Calculated properties

CaGe₃Se₄ [No. 6]; r²SCAN+rVV10; elastic shear modulus 22 GPa; Young's modulus (Y) 56 GPa
Sc₂FeSi₂ [No. 12], (2 0 -1) face; DFT (r2SCAN); electron work function 3.12 eV
L12 Pt3Sn [Pm-3m]; r²SCAN+rVV10; atomic volume 16.2 Å^3/atom; vs lab value: volume 16.00 Å³/atom (diffraction)
Sc₃Ni₂Si₃ [No. 63], (0 4 1) face, spin-unpolarized; DFT (r2SCAN); surface energy γ 1.56 J m-2
La₃NiPd [No. 12]; r²SCAN+rVV10; elastic shear modulus 14 GPa; Young's modulus (Y) 37 GPa
Ca₂InPN₄ [No. 4]; DFT (r2SCAN); lattice thermal conductivity κa at 300 K from r2SCAN BTE calculations 7.24 W/(m·K); lattice contribution to the thermal conductivity along b at 300 K (Boltzmann transport, r2SCAN meta-GGA) 6.22 W/(m·K); c-axis phonon thermal conductivity κph at T = 300 K (Boltzmann transport equation, r²SCAN meta-GGA) 8.08 W/(m·K); MFP below which phonons contribute 50% of κ_lat at 300 K (r²SCAN, BTE) 63.4 nm; mean κ_lat at 300 K with no phonon–isotope scattering (r2SCAN phonon BTE) 7.15 W/(m·K); four-phonon (4ph) share of scattering among the phonons responsible for heat transport at 300 K from the Peierls–Boltzmann equation in r2SCAN 4.7 %
Tl2SrSe2 [R-3m]; DFT (r2SCAN); magnetization M 0.00 μ_B/atom
Mn₄Fe₂Ga₃ [No. 164]; DFT (r2SCAN); magnetic-moment-induced volume change ΔV/V 19.19 %; magnetic deformation proxy 3.60 %
Sn4SbTe3 [R-3m]; r²SCAN+rVV10; bulk elastic modulus 49 GPa
Y₂AlGe₃ [No. 62]; linear response in r²SCAN; λe-ph 0.75
Ba2ZnTeO6 [R-3m]; DFT (r2SCAN); magnetization M 0.00 μ_B/atom
EuGe2-type CaSi2 [P-3m1]; vdW-DF-cx; magnetization M 0.00 μ_B/atom
Ca₃Nb₂O₈ [No. 166]; hybrid DFT (HSE06); calculated VBM–CBM gap 5.76 eV
columbite-type cadmium metavanadate; Boltzmann equation in r²SCAN; wave-like tunneling fraction of the lattice thermal conductivity at 300 K from the Boltzmann transport equation with r2SCAN 20.00 %; lattice thermal conductivity anisotropy ratio κ_max/κ_min at 300 K (BTE, r2SCAN) 2.13; lattice thermal conductivity along the least conductive direction at 300 K (BTE, r2SCAN) 2.00 W/(m·K); average phonon linewidth-to-frequency ratio at 300 K from the Boltzmann transport equation with r2SCAN 2.80 %; directionally averaged lattice thermal conductivity κL at 300 K from the r2SCAN phonon BTE 2.91 W/(m·K)
La₂In₃Sn₃ [No. 99]; DFT (r2SCAN); magnetization M 0.00 μ_B/atom
La₂InTe [No. 123]; r²SCAN+rVV10; ΔEf -1.11 eV/atom
NiPdGe [No. 129]; phonons alone in r²SCAN, at 300 K; electron MFP at 300 K (r²SCAN, incl. SOC correction if any) 25.4 nm; resistivity due to electron-phonon scattering at 300 K 11.63 μΩ-cm
β-zirconium molybdate; DFT (r2SCAN); conduction-band density of states effective mass 1.99 m_0; m*_DOS,h 5.74 m_0; minimum energy separation to the next conduction band for states near the CBM 0.15 eV; effective electron mass mn* in the direction of lowest mass 1.22 m_0; largest principal value of the conduction-band effective mass tensor 2.93 m_0; magnitude of the exchange splitting of the conduction band edge 0.00 eV
Na₃Mn₂Cl₈ [No. 2], temperature: 300; Boltzmann equation in r²SCAN+U+rVV10; average phonon linewidth-to-frequency ratio at 300 K from the Boltzmann transport equation with r2SCAN+U 8.47 %
BiTiNbO₆ [No. 33]; hybrid DFT (HSE06); calculated VBM–CBM gap 3.67 eV
β-hafnium molybdate; Boltzmann equation in the hybrid HSE06; wave-like tunneling fraction of κL at 300 K from the Boltzmann transport equation with HSE06 16.39 %; max-to-min anisotropy ratio of the phonon thermal conductivity at 300 K from HSE06 BTE calculations 1.56; lattice contribution to the thermal conductivity at 300 K, minimized over direction (Boltzmann equation, HSE06 hybrid functional) 1.95 W/(m·K); average phonon linewidth-to-frequency ratio at 300 K from the Boltzmann transport equation with HSE06 2.62 %; orientation-averaged phonon thermal conductivity at 300 K calculated with the HSE06 hybrid functional 2.47 W/(m·K)
delta-aluminum oxyhydroxide [No. 31]; DFT (r2SCAN); ΔEf -2.48 eV/atom; vs lab value: AlO(OH) (boehmite): formation enthalpy -996.1 kJ/mol, or -2.581 eV/atom (298 K, recommended value)
bismuth dioxide [No. 15], temperature: 300, grain: 20; Boltzmann equation in PET-MAD, on a structure that the potential relaxed and DFT didn't; relative weight of the Wigner coherence term in κ_lat at 300 K (BTE with an ML interatomic potential) 5.93 %; fractional four-phonon scattering rate Γ4/Γ_tot of heat-carrying phonons at 300 K from the Boltzmann transport equation (BTE) using an ML interatomic potential 8.6 %; cutoff MFP giving half of the total lattice thermal conductivity at 300 K by the BTE with a machine-learned force field 17.7 nm; lattice thermal conductivity κa at 300 K (Boltzmann transport, ML potential) 5.15 W/(m·K); MLIP-BTE κl ∥ b at 300 K 4.09 W/(m·K); c-axis lattice thermal conductivity at 300 K from the Boltzmann transport equation with a machine-learned potential 5.51 W/(m·K)
In₂SnO₅ [No. 141], (1 1 0) face; DFT (r2SCAN); surface energy γ 1.19 J m-2